DFT results

Sc2PtSn [Fm-3m] was studied in a learned potential, on a structure that the potential relaxed and DFT didn't, where its volume by a learned potential, on a structure that it relaxed and DFT didn't equals 19.59 Å³ per atom, its formation energy by a learned potential, on a structure that it relaxed and DFT didn't equals -0.866 eV per atom and its energy above rivals by a learned potential, on a structure that it relaxed and DFT didn't equals 147 meV per atom.
Within a learned potential, on a structure that the potential relaxed and DFT didn't, K₁₆Mo₇O₂₉ [#6] is found to have a volume by a learned potential, on a structure that it relaxed and DFT didn't of 19.01 Å³ per atom, a formation energy by a learned potential, on a structure that it relaxed and DFT didn't of -2.145 eV per atom and an energy above rivals by a learned potential, on a structure that it relaxed and DFT didn't of 43 meV per atom.
AlB₂NaO₇Si [#143] was studied in a learned potential, on a structure that the potential relaxed and DFT didn't, where its volume by a learned potential, on a structure that it relaxed and DFT didn't equals 12.83 Å³ per atom, its formation energy by a learned potential, on a structure that it relaxed and DFT didn't equals -2.852 eV per atom and its energy above rivals by a learned potential, on a structure that it relaxed and DFT didn't equals 125 meV per atom.
Within a learned potential, on a structure that the potential relaxed and DFT didn't, GeMoZr [#129] is found to have a volume by a learned potential, on a structure that it relaxed and DFT didn't of 17.42 Å³ per atom, a formation energy by a learned potential, on a structure that it relaxed and DFT didn't of -0.574 eV per atom and an energy above rivals by a learned potential, on a structure that it relaxed and DFT didn't of 71 meV per atom.
CoRuSiP [Pmn21] was studied in a learned potential, on a structure that the potential relaxed and DFT didn't, where its volume by a learned potential, on a structure that it relaxed and DFT didn't equals 12.35 Å³ per atom, its formation energy by a learned potential, on a structure that it relaxed and DFT didn't equals -0.592 eV per atom and its energy above rivals by a learned potential, on a structure that it relaxed and DFT didn't equals 32 meV per atom.
Within a learned potential, on a structure that the potential relaxed and DFT didn't, PbPdPtZn [#63] is found to have a volume by a learned potential, on a structure that it relaxed and DFT didn't of 17.08 Å³ per atom, a formation energy by a learned potential, on a structure that it relaxed and DFT didn't of -0.379 eV per atom and an energy above rivals by a learned potential, on a structure that it relaxed and DFT didn't of 85 meV per atom.
ZrTe [R-3m] was studied in a learned potential, on a structure that the potential relaxed and DFT didn't, where its volume by a learned potential, on a structure that it relaxed and DFT didn't equals 24.82 Å³ per atom, its formation energy by a learned potential, on a structure that it relaxed and DFT didn't equals -0.915 eV per atom and its energy above rivals by a learned potential, on a structure that it relaxed and DFT didn't equals 156 meV per atom. As measured, ZrTe (P-6m2) has a volume of 23.68 Å³/atom (diffraction).
Within a learned potential, on a structure that the potential relaxed and DFT didn't, Ni₃SiZn₂ [#123] is found to have a volume by a learned potential, on a structure that it relaxed and DFT didn't of 11.52 Å³ per atom, a formation energy by a learned potential, on a structure that it relaxed and DFT didn't of -0.366 eV per atom and an energy above rivals by a learned potential, on a structure that it relaxed and DFT didn't of 31 meV per atom.
AlN₄SiTa [#91] was studied in a learned potential, on a structure that the potential relaxed and DFT didn't, where its volume by a learned potential, on a structure that it relaxed and DFT didn't equals 9.85 Å³ per atom, its formation energy by a learned potential, on a structure that it relaxed and DFT didn't equals -1.030 eV per atom and its energy above rivals by a learned potential, on a structure that it relaxed and DFT didn't equals 259 meV per atom.
B₂La₂N₂Ni₂OSr [#139] was studied in a learned potential, on a structure that the potential relaxed and DFT didn't, where its volume by a learned potential, on a structure that it relaxed and DFT didn't equals 13.81 Å³ per atom, its formation energy by a learned potential, on a structure that it relaxed and DFT didn't equals -1.378 eV per atom and its energy above rivals by a learned potential, on a structure that it relaxed and DFT didn't equals 32 meV per atom.
GeTaV [#129] was studied in a learned potential, on a structure that the potential relaxed and DFT didn't, where its volume by a learned potential, on a structure that it relaxed and DFT didn't equals 15.16 Å³ per atom, its formation energy by a learned potential, on a structure that it relaxed and DFT didn't equals -0.433 eV per atom and its energy above rivals by a learned potential, on a structure that it relaxed and DFT didn't equals 42 meV per atom.
Within a learned potential, on a structure that the potential relaxed and DFT didn't, TiClF3 [I41/a] is found to have a volume by a learned potential, on a structure that it relaxed and DFT didn't of 17.03 Å³ per atom, a formation energy by a learned potential, on a structure that it relaxed and DFT didn't of -2.993 eV per atom and an energy above rivals by a learned potential, on a structure that it relaxed and DFT didn't of 42 meV per atom.